First-principles data

With rigid-ion Morse (force field), we obtain for barium dititanate (BaTi2O5) (Pnma, #62) (+0.8% strain applied along the [010] axis) a mean atomic volume of 14 Å³/atom. Measurements on unstrained BaTi2O5 (C2) find a volume of 12.70 Å³/atom (293 K, diffraction).
With PET-OMat-S (machine-learned potential), we obtain for IrPdNi5 (Imm2, #44) a mean atomic volume of 12 Å³/atom.
Calculations on ordered Ga0.75Al0.25Se0.625S0.375 (P3m1, #156) (at 4 GPa) with PET-MAD-S 1.6+D3(BJ) (machine-learned potential) yield a mean atomic volume of 21 Å³/atom.
Calculations on ZnCdHg4S2Se4 (Cm) (+4.5% biaxial strain in the (100) plane) with Stillinger-Weber (force field) yield a mean atomic volume of 27 Å³/atom.
Calculations on AlB5N6 (P3m1) (at 3 GPa) with PBEsol yield a mean atomic volume of 7 Å³/atom.
With BEEF-vdW, we obtain for RuCu2Al3 (P-3m1, #164) a mean atomic volume of 13 Å³/atom.
Calculations on MgPd4Zn2Ga (P4/mmm) with PBEsol (remark: doubtful: it relaxed to a cell whose proportions differ from the given one's by over 8%) yield a mean atomic volume of 14 Å³/atom.
With rVV10, we obtain for Mn4Pd3Ni (I4/mmm) a mean atomic volume of 15 Å³/atom.
With PET-OMat-S (machine-learned potential), we obtain for Ag2Cu3 (R-3m) a mean atomic volume of 14 Å³/atom.
Calculations on ZnGa2S2TeSe (P1, #1) (-0.8% strain applied along the [001] axis) with PBEsol yield a mean atomic volume of 24 Å³/atom.
With SevenNet-l3i5 (machine-learned potential), we obtain for Mn5Fe2Co3 (P4/mmm, #123) (+2% (100) biaxial strain) a mean atomic volume of 10 Å³/atom.
With SCAN+rVV10, we obtain for UFe3B2 (P6/mmm, #191) (+1.5% (0001) biaxial strain) a mean atomic volume of 10 Å³/atom. Measurements on unstrained UFe3B2 (P6/mmm) find a volume of 11.04 Å³/atom (diffraction).